[B1WC] MgSO4 [I-4], -0.5% uniaxial strain along [001]: atomic volume = 17.6 Å³ per atom [lab value: unstrained MgSO4 (Pnma): volume = 11.39 Å³/atom (300 K, diffraction)]
[GGA-PBEsol] LiInSeS [I212121]: heat of formation = -0.90 eV atom⁻¹
[r2SCAN+rVV10] rhombohedral O6PbRuSc2 [R3, #146]: atomic volume = 12.6 Å³ per atom
[GGA-PBEsol] MoPt2-type Ni2V, ε_[001] = +3%, uniaxial: atomic volume = 11.1 Å³ per atom [lab value: unstrained Ni2V (Immm): volume = 11.57 Å³/atom (diffraction)]
[r²SCAN] tetragonal LaMg6Zr [P4/mmm, #123]: heat of formation = -0.01 eV atom⁻¹
[r2SCAN+rVV10] SnSi4O9 [C2] (remark: doubtful): me* = 1.41 m_0
[r²SCAN] orthorhombic Ca3CdO4 [Pmmm, #47], biaxially strained by -0.5% in the (001) plane: frequency of the lowest Γ-point optical mode (negative values denote imaginary frequencies) = 110.8 1/cm, mean electronic dielectric constant ε∞ = 3.928, isotropically averaged refractive index n(λ → ∞) = 1.982
[evGW0@r2SCAN] ilmenite-type AsLiO3 [R-3, #148]: theoretical smallest valence-to-conduction band gap at the same k-point = 7.214 eV